Computed values

Compound & Space group & Case & experiment & Method & Remark & Result \\
\hline
PtRhSr₂N & P4/mmm, No. 123 & - & - & DFT-HSE06 & - & formation energy -0.62 eV/atom \\
Ga₃PSb₂ & Pmm2, No. 25 & Ga-site Pb (Pb_Ga) (site 2 of 4), substituted fraction x = 1/12 & - & DFT-HSE06 & - & calculated gap between filled and empty levels 0.000 eV \\
BaCu3O4 & Cmmm & - & a = 5.5, b = 10.98 Å (X-ray diffraction, on the paper's own axes) & DFT-PBEsol & - & lattice constant a 5.469 Å; lattice constant b 10.94 Å; lattice constant c 3.932 Å \\
MnAg₂F₅ & C2/c, No. 15 & Ag-site Mg (Mg_Ag), substituted fraction x = 1/8 & - & r²SCAN+rVV10 & - & net spin moment of the cell 1 μB; largest spin moment on one atom 4.345 μB \\
Y₂SrTe₄ & P2/m, No. 10 & neutral Sr vacancy (V_Sr), 28 atoms per supercell, pure elements as reference & - & SCAN & doubtful: it includes the strain energy of another functional's geometry & formation energy 5.36 eV \\
Cu4ZnSn & F-43m & As substituting for Sn, 1 in 4 & - & DFT-HSE06 & - & density of states within about 0.4 eV of the Fermi level 0.190 states/eV per atom \\
YMgGe(001) surface & I4/mmm, No. 139 & thickness t = 7.6 Å & - & DFT-r2SCAN & doubtful & work function 2.82 eV \\
K4MnCl6 & Im-3m & I substituting for Cl, 1 in 18 & - & r²SCAN+rVV10 & doubtful: this method may have relaxed the cell to another structure than the given one & substitution energy 0.75 eV \\
MgYHgTl & F-43m & (110) surface, 10.2 Å film & - & HISS+SOC & doubtful: it includes the strain energy of another functional's geometry & surface energy 0.79 J/m2 \\
NiCs₂Po₂(010) surface & Immm, No. 71 & thickness t = 8.4 Å & - & HSE12 & - & electron affinity 2.44 eV \\
InAl₂Cu₃Ag₆ & C2/m, No. 12 & - & - & r²SCAN+D3(BJ)-ATM & - & density of states within about 0.4 eV of the Fermi level 0.291 states/eV per atom \\
VLiF₄ & Cmmm, No. 65 & - & - & WC & - & density of states within about 0.2 eV of the Fermi level 0.681 states/eV per atom; spin polarisation near the Fermi level 100 %; shear modulus (Hill average) 34.85 GPa; Young's modulus (Hill average) 88.31 GPa; largest spin moment on one atom 1.860 μB; Poisson's ratio (Hill average) 0.267 \\
Ge9Si2C & P3m1 & neutral Ge vacancy (site 2 of 9), 48-atom cell & - & r²SCAN+rVV10 & - & density of states within about 0.4 eV of the Fermi level 0.145 states/eV per atom \\
ZrHfAsP & P6₃mc, No. 186 & P-site Sb (Sb_P), substituted fraction x = 1/8 & - & rev-vdW-DF2 & doubtful: it includes the strain energy of another functional's geometry & substitution energy 2.69 eV \\
AuLa₄Br₅ & C2/m, No. 12 & - & - & DFT-r2SCAN & - & density of states within about 0.4 eV of the Fermi level 0.595 states/eV per atom \\
ordered PtSe₁.₈Te₀.₂ & Cm, No. 8 & freestanding sheet, 1-layer-thick film & - & PET-OMat-S (machine-learned potential) & doubtful: it includes the strain energy of another functional's geometry & formation energy -0.38 eV/atom \\
B20 NiSi & P2₁3, No. 198 & Ni-site Be (Be_Ni), substituted fraction x = 1/16 & - & DFT-HSE06 & - & density of states within about 0.4 eV of the Fermi level 0.280 states/eV per atom \\
HgAgLiSiSe₄ & Pc, No. 7 & - & - & DFT-PBEsol & doubtful & hole mass (harmonic mean over directions) 0.583 m_e \\
In₆Y(100) surface & P4/nbm, No. 125 & thickness t = 9.8 Å & - & DFT-r2SCAN & - & surface energy 0.71 J/m2 \\
TiSn₂O₄ & P4₂/mbc, No. 135 & O-site C (C_O) (next to 1 Sn and 2 Ti), substituted fraction x = 1/16 & - & v2-sregTM & - & calculated gap between filled and empty levels 0.021 eV \\
kieserite-type H₂MnSeO₅ & - & neutral Mn-on-Se antisite defect (Mn_Se), 36-atom host supercell & - & revTPSS & not the ground state & net spin moment of the cell 21 μB; largest spin moment on one atom 4.433 μB \\
Ti9Ta2Pd16 & Cm & close pair & - & r²SCAN+SOC & doubtful: it includes the strain energy of another functional's geometry & interaction energy of the pair (negative for attraction) -0.410 eV \\
GaIn₂P₂As(100) surface & I4̄m2, No. 119 & thickness t = 6.1 Å & - & DFT-PBEsol & - & electron affinity 4.83 eV \\
ordered Sc₀.₄Al₀.₆N & Imm2, No. 44 & N-site C (C_N) (next to 4 Al), substituted fraction x = 1/25 & - & EV93 & - & net spin moment of the cell 0.994 μB; largest spin moment on one atom 0.286 μB \\
Ga₆As₃P₂Sb & Cm, No. 8 & - & - & PBE0 & - & calculated band gap 1.51 eV \\
FeSb2O6 & P42/mnm & (100) surface, 4.7 Å film & - & DFT-r2SCAN & doubtful: the result may have an error that comes from the set-up or the analysis & largest spin moment on one atom 3.741 μB \\
BaPt4Ge12 & Im-3 & Al substituting for Ge, 8.33% Al & - & r²SCAN-L & - & density of states within about 0.4 eV of the Fermi level 0.458 states/eV per atom \\
Co4Ni & Immm & (010) surface, 5.2 Å film & - & DFT-PBEsol & - & mean distance to the nearest neighbour 2.417 Å; distance between the film's outermost nuclei 3.452 Å; shortest distance between two atoms 2.410 Å \\
Ta2MoGa & P4/mmm & Al substituting for Ga, 1 in 8 & - & DFT-PBEsol & - & substitution energy 0.13 eV \\
BaIrO5 & P-1 & - & - & DFT-PBEsol & without LO-TO splitting & highest zone-center phonon frequency 792 cm-1 \\
Bi₄Mn₄CaBa & Pm, No. 6 & - & - & optB88-vdW & not the ground state; doubtful: it includes the strain energy of another functional's geometry & formation energy -0.03 eV/atom \\
BiPbO₂F(100) surface & P2₁/m, No. 11 & thickness t = 12.3 Å & - & HISS & - & ionization energy 6.27 eV \\